First-principles data

GGA-PBE run on MgCdZn₂Te₄ in #8 finished: formation energy from the elements = -0.55 eV atom⁻¹
RPBE run on (0001) β-Si₃N₄ surface, d_slab = 4.4 Å finished: electron affinity = 4.46 eV; vs experiment: Si3N4 (amorphous): electron affinity 2.1 eV
GGA-PBE run on ZrHf₅C₆ in #12 finished: V/N = 12.6 A^3/atom
LDA (VWN) run on rhombohedral WS₂, nanosheet, 3 layers thick finished: theoretical energy band gap = 1.07 eV; vs experiment: WS2 (R3m): optical gap 2.02 eV (film, 1 layer, photoluminescence band centre)
GGA-PBEsol run on HfSiO4 in I41/amd finished: length of lattice vector a = 6.561 angstrom, c-axis length = 5.961 angstrom, mass density = 7.003 g/cm3, mean nearest-neighbour (NN) spacing = 1.710 angstrom, mean nearest-neighbour (NN) distance of silicon for a coordination number of 4 = 1.632 angstrom; vs experiment: a = 6.573, c = 5.964 Å (hafnon), density 6.97 g/cm³ (hafnon (zircon type))
GGA-PBE run on HfZrS4 in P2/m, sheet, 1 layer finished: electron affinity = 5.35 eV
GGA-PBE run on In5GaAs6 in Cm, (010) surface, 6.5 Å film finished: VBM depth below vacuum = 4.89 eV
GGA-PBE run on ZrCuSiAs in P4/nmm, Ta substituting for Zr, 1 in 8 finished: near-Fermi-level density of states (DOS, window half-width ≈ 0.4 eV) = 0.239 states/eV per atom
GGA-PBEsol run on SnCSi₆ in #160 (remark: doubtful) finished: near-Fermi-level density of states (DOS, window half-width ≈ 0.2 eV) = 0.104 states/eV per atom
PET-OMat-S (machine-learned potential) run on Mg₃SnPb₂S₃Se₃ in #8 finished: V/N = 23.6 A^3/atom
GGA-PBE run on LuTiO3Cl in C2/m finished: length of lattice vector a = 9.927 angstrom, b lattice parameter = 3.839 angstrom, c-axis length = 9.620 angstrom, mass density = 5.770 g/cm3, mean nearest-neighbour (NN) spacing = 2.076 angstrom, interaxial angle β in the conventional cell = 105.9 degrees
GGA-PBE run on Al2AsSb in Cm, neutral As vacancy (site 2 of 2), 32-atom cell finished: average outward displacement of the defect's nearest neighbors = -0.221 angstrom, largest displacement magnitude among host-lattice atoms = 0.828 angstrom
r2SCAN+rVV10 run on WMo3Se8 in Pmm2, neutral Se-on-Mo antisite (site 1 of 3), 24-atom cell finished: net μ_spin per cell = 1.974 μ_B, largest local magnetic moment (spin contribution) = 0.941 μ_B
GGA-PBEsol run on Fe4Sb3AsS4 in P1 finished: V/N = 15.5 A^3/atom
r²SCAN run on Hf₃CN₂ in #11, neutral interstitial carbon (Cᵢ), 24-atom supercell, elemental reference states finished: defect formation enthalpy ΔHf = 4.30 eV
GGA-PBEsol run on alpha-SnO in P4/nmm, sheet, 3 layers finished: theoretical min. direct gap = 1.886 eV; vs experiment: bulk SnO (P4/nmm): smallest direct gap 2.27 eV